Task: estimate the rVV10 result for AgAuBr2Cl2 (space group P-1) ((001) in-plane biaxial strain of -3%) (remark: without LO-TO splitting).
Answer: ω_max(Γ) 312 cm-1

Task: estimate the DFT-r2SCAN result for Mo3CP2 (space group R32).
Answer: atomic volume 13.1 Å^3/atom

Task: estimate the DFT (LDA) result for TaTiGe (space group I4/mmm).
Answer: DOS within ~0.2 eV of E_F 0.596 states/eV per atom

Task: estimate the DFT-PBEsol result for Si2CN4 (space group Aea2) (applied [001]–[100] shear of +2.25%).
Answer: E_strain 1.692 meV/atom and shear stress 1.805 GPa

Q: What does r2SCAN+rVV10 give for Pb3SnSeS3 (space group Cm)?
A: The atomic volume is 26.4 Å^3/atom.

Q: What does DFT-HSE06 give for ordered Sn0.4Ge0.2Si0.4 (space group R-3m) ((0001) in-plane biaxial strain of +1.6%, no out-of-plane cell relaxation) (remark: doubtful)?
A: The calculated band-gap energy is 0.29 eV.

Q: What does r2SCAN+D3(BJ) give for Sc3As2S (space group Immm) (P = 20 GPa)?
A: The atomic volume is 16.5 Å^3/atom.

Q: What does LAK give for GeSn4C (space group Cm) (P = 3 GPa)?
A: The calculated band-gap energy is 0.00 eV.

Task: estimate the DFT-PBEsol result for NaCl-type barium monotelluride.
Answer: atomic volume 42.0 Å^3/atom
When BaTe (Fm-3m) is measured, the volume is 42.62 Å³/atom (diffraction).

Q: What does DFT-r2SCAN give for CaSb2SnO6 (space group R3)?
A: The bulk modulus B_0 is 62 GPa.

Q: What does r2SCAN+rVV10 give for boron nitride (space group P-6m2) (+1% [0001] uniaxial strain)?
A: The atomic volume is 8.9 Å^3/atom.
In the lab, unstrained BN (F-43m) shows a volume of 5.91 Å³/atom (diffraction).

Task: estimate the rigid-ion Morse (force field) result for Sr3Al2O6 (space group I4/mmm) (-0.8% biaxial strain in the (001) plane).
Answer: atomic volume 12.9 Å^3/atom

Task: estimate the DFT-PBEsol result for HfZrCo2Zn (space group Imm2) (+2.25% [010] uniaxial strain).
Answer: DOS within ~0.2 eV of E_F 0.908 states/eV per atom, E_strain 4.806 meV/atom and uniaxial stress (+ tensile, − compressive) 4.221 GPa

Q: What does DFT (LDA) give for Cd3ZnSeTe3 (space group R3m) (remark: doubtful: it includes the strain energy of another functional's geometry)?
A: The heat of formation is -0.38 eV/atom.

Q: What does DFT-HSE06 give for ordered SrS0.25Se0.75 (space group Cmmm) (in the unit cell of Ba4SSe3)?
A: The calculated band-gap energy is 3.21 eV.

Q: What does DFT-r2SCAN give for BaAu2SiO3Se (space group P1)?
A: The electron effective mass is 0.49 m0.

Task: estimate the DFT-PBEsol result for ZrTi2AlIn2 (space group I4/mmm).
Answer: DOS within ~0.4 eV of E_F 0.808 states/eV per atom, polycrystalline shear modulus in the Voigt-Reuss-Hill approximation 59.21 GPa, Young's modulus (Voigt–Reuss–Hill average) 150.6 GPa, elastic constant C11 162.3 GPa, elastic constant C12 84.43 GPa and elastic constant C13 84.35 GPa

Q: What does DFT (LDA) give for VRu2Mg (space group Fm-3m) (P = 10 GPa)?
A: The DOS within ~0.2 eV of E_F is 0.855 states/eV per atom and the average v_F is 3.605 10⁵ m/s.

Task: estimate the DFT (LDA) result for KTlTeSe4 (space group Cm).
Answer: calculated smallest valence-to-conduction band gap at the same k-point 0.772 eV

Task: estimate the DFT-HSE06 result for Rh2CuAl (space group I4/mmm) (in the unit cell of Pt2CuAl).
Answer: lowest zone-center optical phonon frequency (negative if imaginary) 108.9 cm-1

Task: estimate the rMS-RPBEl result for Rh2CuPb (space group Fm-3m).
Answer: atomic volume 15.4 Å^3/atom

Q: What does HISS give for AlB2As3 (space group Cm)?
A: The calculated band-gap energy is 1.19 eV.

Task: estimate the DFT (LDA) result for wolframite-type nickel(II) molybdate (space group P2/c) ((010) in-plane biaxial strain of +2%) (remark: not the ground state).
Answer: magnetic moment per atom 0.33 μB per atom

Task: estimate the DFT-PBEsol result for ordered HgSe0.75Te0.25 (space group R3m) ((11-20) in-plane biaxial strain of +1.2%).
Answer: lowest zone-center optical phonon frequency (negative if imaginary) 18.19 cm-1